Computed values

r²SCAN gives monoclinic HfW2TiO8 in P2/m ((001)-plane biaxial strain: +2.4%) an atomic volume of 11.6 Å³ per atom.
GGA-PBEsol predicts that orthorhombic WMnCo2P2 in Pmn21 ((100)-plane biaxial strain: +3%) has an atomic volume of 11.7 Å³ per atom.
EAM (force field) predicts that orthorhombic W2Co2CuAl3 in Pmmm (remark: doubtful: it relaxed to a cell whose proportions differ from the given one's by over 8%) has a lowest Γ-point phonon frequency excluding acoustic modes (imaginary reported as negative) of 84.95 cm-1.
MACE-MPA-0 (machine-learned potential) gives orthorhombic TiTa2NbC4 in Cmmm ((001)-plane biaxial strain: -1.6%) a strain energy per atom of 12.29 meV per atom and an average of the two in-plane principal stresses (tension taken as positive) of -11.51 GPa.
GGA-PBEsol gives orthorhombic ordered SnSe0.5Te0.5 in Pmc21 an atomic volume of 28.2 Å³ per atom.
GGA-PBEsol predicts that monoclinic HfZrTi2O8 in Pm has an electron effective mass of 1.60 m_e.
GGA-PBEsol predicts that orthorhombic calcium chromite (CaCr2O4) in Imma has a formation energy from the elements of -2.28 eV/atom. Measurements on CaCr2O4 (Pnma) find a formation enthalpy of -1830 kJ/mol (298 K, thermochemical tables).
AM05 predicts that orthorhombic Sb2V2P3Cl3 in Pmm2 (external pressure of 2 GPa) has a D(E) averaged from about 0.2 eV below to about 0.2 eV above E_F of 0.763 states/eV per atom, a spin polarization ratio near the Fermi energy of 24.73 % and a largest on-site spin moment of 1.646 μ_B.
GGA-PBE predicts that a nanosheet of platinum(IV) sulfide (PtS2) has a unit-cell parameter a of 3.571 Å, an average nearest-neighbor distance of 2.400 Å, a height difference Δz between the highest and lowest atoms of 2.456 Å, a shortest Pt–X distance (X in the first shell) of 2.400 Å and a distance from platinum to the furthest atom in its first coordination sphere of 2.400 Å.
GGA-PBE predicts that tetragonal CuGaSi in P4/nmm ((001)-plane biaxial strain: -4.5%) has a D(E) averaged from about 0.2 eV below to about 0.2 eV above E_F of 0.290 states/eV per atom and an average of the two in-plane principal stresses (tension taken as positive) of -3.391 GPa.
rev-vdW-DF2 gives monoclinic bismuth manganite (BiMnO3) in C2/m a mean distance d_avg of the 2 nearest atoms from the O site of 1.916 Å.
GGA-PBEsol gives La2IrSn4 in Amm2 (+3% biaxial strain in the (010) plane) a distance from tin to the furthest atom in its first coordination sphere of 3.347 Å and a lattice strain Δd/d_0 of the (010) planes of -2.474 %.
rVV10 predicts that hexagonal ordered GaTe0.5Se0.5 in P-6m2 (remark: doubtful) has a C44 of 10.27 GPa and a Poisson's ratio (Voigt–Reuss–Hill average) of 0.259.
rigid-ion Morse (force field) gives ScAlO3 in R3c (at 2 GPa) a lowest Γ-point phonon frequency excluding acoustic modes (imaginary reported as negative) of 225.1 cm-1.
GGA-PBE gives rhombohedral Ta4Nb3C7 in R-3m a unit-cell parameter a of 3.168 Å, a c of 54.31 Å, a mass per unit volume of 11.47 g/cm3, an average nearest-neighbor distance of 2.233 Å, a shortest Nb–X distance (X in the first shell) of 2.239 Å and a distance from niobium to the furthest atom in its first coordination sphere of 2.252 Å.
GGA-PBEsol gives tetragonal ordered Mg0.8Cd0.2O in I4/mmm a formation energy from the elements of -2.36 eV/atom.